At the HSE06 level, Lu$_{4}$S$_{5}$O$_{3}$ in Cm shows a hole effective mass (harmonic mean over directions) of 0.963 m_0, a shear modulus (VRH average) of 30.95 GPa, an E$_{Hill}$ of 82.88 GPa, a ν (Hill average) of 0.339, a v$_{L}$ (polycrystal) of 4.382 km s⁻¹ and a transverse elastic wave velocity in the polycrystal of 2.164 km s⁻¹.

At the HSEsol level, the (110) surface of IrRhZnSi in F-43m (6.3 Å film) shows an E$_{vac}$ − E$_{F}$ of 5.01 eV.

At the r2SCAN level, V$_{9}$S$_{8}$ in P1 shows a unit-cell edge length a of 6.421 Å, a b-axis lattice constant of 6.457 Å and a lattice parameter c of 6.505 Å.

At the PBEsol level, BaPd$_{2}$Au$_{4}$ in I4/mmm shows a C33 of 194.9 GPa, a C44 of 32.24 GPa, a ν (Hill average) of 0.363, a v$_{L}$ (polycrystal) of 3.459 km s⁻¹, a transverse elastic wave velocity in the polycrystal of 1.603 km s⁻¹ and a Debye temperature (elastic) of 200.7 K.

At the AM05 level, a Mn substitutional on Ge in Cd$_{2}$GeAs$_{4}$ in Pnma (1-in-4 replacement) (remark: doubtful: it includes the strain energy of another functional's geometry) shows a substitution energy E$_{sub}$ of 1.37 eV.

According to r2SCAN-L, Pd$_{15}$SeTe$_{16}$ in P$\bar{3}$m1 has a N(E) within ~0.4 eV of E$_{F}$ of 0.558 states/eV per atom.

At the HLE17 level, Bi substituting for Ca in Ca2B2SiO7 in P-421m (1 in 8) shows a total spin magnetic moment of the cell of 1.006 Bohr magnetons and a largest atomic spin magnetic moment of 0.469 Bohr magnetons.

At the SCAN+rVV10 level, Ni$_{3}$Fe(0001) surface in P6$_{3}$/mmc (thickness t = 8.0 Å) shows an E$_{vac}$ − E$_{F}$ of 5.19 eV.

According to PBEsol, a neutral Pa vacancy defect in PaP$_{2}$ in P4/nmm (supercell of 24 atoms) has a N(E) within ~0.4 eV of E$_{F}$ of 0.580 states/eV per atom.

According to HSE06, Cu2ZnSnS4 in I-42m has a calculated largest energy gap near the Fermi level of 1.260 eV and a calculated E$_{gap}$ (HOMO-LUMO) of 1.260 eV.

According to r2SCAN-L, a F substitutional on B in CrB-type NiB (1-in-12 replacement) has a N(E) within ~0.4 eV of E$_{F}$ of 0.370 states/eV per atom.

According to WC, a neutral Fe vacancy defect in Sr$_{3}$FeN$_{3}$ in P6$_{3}$/m (supercell of 28 atoms) has a N(E) within ~0.4 eV of E$_{F}$ of 0.503 states/eV per atom, a spin polarization near E$_{F}$ of 11.29 %, a total spin magnetic moment of the cell of 1.656 Bohr magnetons and a largest atomic spin magnetic moment of 1.396 Bohr magnetons.

According to MACE-MPA-0 (machine-learned potential), a Br substitutional on O (site 3 of 3) in β-Li$_{3}$PO$_{4}$ (1-in-16 replacement) has a substitution energy E$_{sub}$ of 4.35 eV.

According to PBE0@PBE, a two-dimensional crystal of SnSSe in P6$_{3}$mc (1-layer) has a calculated E$_{gap}$ of 2.41 eV. Measurements on SnSSe (alloy, P-3m1) find a band gap of 1.59 eV (nanostructure, diffuse reflectance).

According to HSE12, ordered CsK$_{0.5}$Rb$_{0.5}$As$_{3}$ in Fmm2 has an electron effective mass of 1.20 m_0.

According to HSE06, ordered Mg$_{0.4}$Zn$_{0.6}$S$_{0.2}$Se$_{0.8}$ in Cm has a calculated lowest direct bandgap of 2.865 eV.

According to r2SCAN, Ti$_{4}$C$_{2}$SbP(11$\bar{2}$0) surface in P$\bar{6}$m2 (thickness t = 7.9 Å) has a surface energy per unit area of 1.96 J/m2.

According to PBEsol, BaTiNiAs$_{2}$(1 0 0) surface in I$\bar{4}$m2 (thickness t = 8.0 Å) (remark: doubtful) has a surface energy per unit area of 1.17 J/m2.

At the optPBE-vdW level, Y$_{2}$Pd$_{2}$In in P4/mbm shows a N(E) within ~0.4 eV of E$_{F}$ of 0.612 states/eV per atom.

According to GW (G₀W₀@r2SCAN), Rb2GeClBr3 in Immm has a calculated E$_{gap}$ of 2.24 eV.

At the PBEsol level, LaPdIn$_{2}$(0 0 1) surface in Cmcm (thickness t = 11.2 Å) shows a N(E) within ~0.2 eV of E$_{F}$ of 0.634 states/eV per atom.

According to r2SCAN+rVV10, Bi$_{3}$GaS$_{3}$Te$_{2}$Se in Pm has a ΔE$_{f}$ of -0.41 eV atom⁻¹.

According to r2SCAN, neutral In on the Au site (site 1 of 5) in Au$_{12}$CuIn$_{3}$ in P4/mmm (supercell of 32 atoms) (remark: doubtful) has a N(E) within ~0.4 eV of E$_{F}$ of 0.331 states/eV per atom.

At the HSE06+D3 level, a sheet of InSb5Te9 in Cm (1 layer) (remark: doubtful) shows an EA of 4.44 eV.